DFT results

- cubic Al3Cr [Pm-3m], constrained to the CrIr3 lattice: DFT (PBEsol) electronic density of states near the Fermi level (within about 0.2 eV) 0.435 states/eV per atom, average Fermi velocity 5.170 10⁵ m/s, spin polarization near the Fermi level -4.67 %, maximum site-projected spin moment 2.227 μB
- tetragonal FeSrCO2 [P4/mmm], +1.5% strain applied along the [001] axis: RPBE electronic density of states near the Fermi level (within about 0.2 eV) 0.359 states/eV per atom, spin polarization near the Fermi level -3.49 %, maximum site-projected spin moment 2.358 μB, energy relative to the unstrained structure 2.278 meV per atom, uniaxial stress σ (positive in tension) 4.038 GPa
- cubic Pd3Ni [Pm-3m]: rev-vdW-DF2 C12 161.3 GPa, C44 85.54 GPa, maximum site-projected spin moment 0.770 μB, Poisson's ratio from the Hill-averaged bulk and shear moduli 0.352, vL (polycrystal) 4.881 km s⁻¹, transverse sound velocity vt of the polycrystalline aggregate 2.333 km s⁻¹
- tetragonal SnZnLi2S4 [I-4]: SCAN (remark: doubtful: it includes the strain energy of another functional's geometry) ΔHf -1.04 eV per atom
- chalcopyrite TlCuSe2, biaxial ε∥ = -0.75%, (110) plane: DFT-LDA atomic volume 24.0 A^3/atom; vs measured: unstrained TlCuSe2 (I-42d): volume 24.81 Å³/atom (diffraction)
- cubic Li8S3O [Pm-3m], biaxial ε∥ = +1.5%, (001) plane: DFT (PBE) ρ 1.670 g/cm3, mean nearest-neighbour (NN) spacing 2.286 angstrom, shortest S–X distance (X in the first shell) 2.434 angstrom, maximum first-shell bond length around sulfur 2.441 angstrom, out-of-plane strain normal to (001) -0.510 %
- Sb2SeTe2, two-dimensional structure, uniaxial strain εxx = +0.5%, x ∥ shortest lattice vector: PBE+D3(BJ)+SOC (remark: doubtful) E_vac − E_VBM 5.35 eV
- trigonal GaIn3Se3S [P3m1], external pressure of 2 GPa: DFT-LDA atomic volume 25.0 A^3/atom
- InBNAs [R3m], at 2 GPa: DFT (PBEsol) electronic density of states near the Fermi level (within about 0.2 eV) 0.176 states/eV per atom
- gupeiite (Fe3Si), external pressure of 10 GPa: r2SCAN meta-GGA electronic density of states near the Fermi level (within about 0.2 eV) 0.672 states/eV per atom, average Fermi velocity 4.264 10⁵ m/s, spin polarization near the Fermi level -33.13 %, maximum site-projected spin moment 2.614 μB; vs measured: Fe3Si (Fm-3m) at ambient pressure: ordered moment 2.2 μB (for Fe)
- monoclinic Al2Y2GeSi [C2/m], biaxial ε∥ = +3%, (100) plane: DFT (PBE) maximum first-shell bond length around silicon 3.109 angstrom, out-of-plane strain normal to (100) -1.006 %
- orthorhombic SnGe3S4 [Cmmm]: optB88-vdW calculated Eg 0.00 eV; vs measured: Ge0.75Sn0.25S (Pnma): band gap 1.4 eV (nanostructure, diffuse reflectance)
- tetragonal SnSiGe2 [P-4m2]: HSE06 hybrid DFT calculated Eg 0.42 eV
- orthorhombic Sn2SiGeO8 [Pmmn]: r2SCAN meta-GGA ρ 6.245 g/cm3, mean nearest-neighbour (NN) spacing 1.862 angstrom, a-axis lattice constant 6.408 angstrom, unit-cell edge length b 6.453 angstrom, c 5.995 angstrom
- 2H-InCuO2 [P6_3/mmc]: PET-OMAD-S (machine-learned potential) (remark: without LO-TO splitting) highest-frequency Γ mode without LO–TO splitting 706 cm⁻¹; vs measured: InCuO2 (3-layer polytype, R-3m): highest zone-centre phonon 678 cm⁻¹ (powder, Raman)
- B7N4P3 [R3m], -0.75% biaxial strain in the (0001) plane: DFT (PBEsol) out-of-plane strain normal to (0001) 0.270 %
- monoclinic Nb4TaN5 [C2/m], external pressure of 10 GPa: r2SCAN meta-GGA electronic density of states near the Fermi level (within about 0.2 eV) 0.340 states/eV per atom
- Sn2OH2 [C2/m], +1.5% biaxial strain in the (010) plane, other dimensions held: HSE06@PBE calculated Eg 0.79 eV
- tetragonal Zn4SnS5 [I-4m2]: PET-MAD-S 1.6 (machine-learned potential) (remark: without LO-TO splitting) highest-frequency Γ mode without LO–TO splitting 323 cm⁻¹
- AlBN2 [P-4m2], +2% biaxial strain in the (100) plane, other dimensions held: PET-OMAD-S+D3(BJ) (machine-learned potential) energy relative to the unstrained structure 13.66 meV per atom, mean in-plane stress σ∥ (positive = tensile) 13.09 GPa
- HfSiO4 [Cmmm]: GW (G₀W₀@LDA) calculated Eg 4.04 eV; vs measured: HfSiO4 (amorphous): band gap 6.0 eV
- Ir2Ag3Cu11 [P3m1]: vdW-DF electronic density of states near the Fermi level (within about 0.4 eV) 0.423 states/eV per atom
- tetragonal PbZnPdRu [P4mm], biaxial ε∥ = -0.8%, (001) plane: DFT (PBEsol) out-of-plane strain normal to (001) 0.914 %
- cubic NiW2 [Fm-3m]: DFT (PBEsol) electronic density of states near the Fermi level (within about 0.2 eV) 1.259 states/eV per atom, average Fermi velocity 3.877 10⁵ m/s